Simulation summary

1. TaMo7 in Immm, no. 71: EAM (force field) bulk elastic modulus 256 GPa
2. Al2Zr2TeSe in P4mm, no. 99: HSE06 computed bandgap energy 0.00 eV
3. WLi6 in Fm-3m, no. 225: PET-OMAD-S (machine-learned potential) (remark: without LO-TO splitting) top zone-centre optical mode 449 cm-1
4. beta-Li3TaO4 in C2/c, -1% uniaxial strain along [001]: r²SCAN electron effective mass 1.59 m0
5. SnSTe in P2_1/m, no. 11: SCAN+rVV10 mean atomic volume 28.6 Å³/atom
6. KVTe2O8 in C2/m, no. 12: SevenNet-l3i5 (machine-learned potential) min. optical phonon freq. at Γ (imag. as negative) 38.75 cm-1
7. TaFeRh6 in P4/mmm, no. 123: r²SCAN formation enthalpy -0.36 eV atom⁻¹
8. VPd3 in Pm-3m, no. 221, uniaxial [001] strain of +4.5%: PET-OMat-S (machine-learned potential) mean atomic volume 15.0 Å³/atom; vs experimental value: unstrained VPd3 (I4/mmm): volume 14.34 Å³/atom (diffraction)
9. VMo8 in I4/mmm, no. 139: GGA-PBEsol bulk elastic modulus 272 GPa
10. Ti4Mo3 in R-3m: SevenNet-0 (machine-learned potential) elastic constant C44 24.06 GPa, Poisson's ratio ν_H in the Hill approximation 0.425, longitudinal sound speed in the polycrystalline material 5.466 km s⁻¹, polycrystalline transverse sound velocity 1.968 km s⁻¹, Debye temperature from elastic wave velocities 263.4 K
11. ZnTe: GGA-PBEsol elastic constant C44 32.70 GPa, Poisson's ratio ν_H in the Hill approximation 0.293, longitudinal sound speed in the polycrystalline material 3.807 km s⁻¹, polycrystalline transverse sound velocity 2.059 km s⁻¹, Debye temperature from elastic wave velocities 225.9 K; vs experimental value: C44 31.2 GPa (cubic), Poisson's ratio 0.3 (isotropic average of measured elastic constants), longitudinal speed of sound 3.8 km/s (298 K), Debye temperature 225.3 K (from elastic constants, ultrasonic elastic constants at low temperature)
12. ZrScGa4 in P6/mmm, no. 191: BEEF-vdW computed bandgap energy 0.00 eV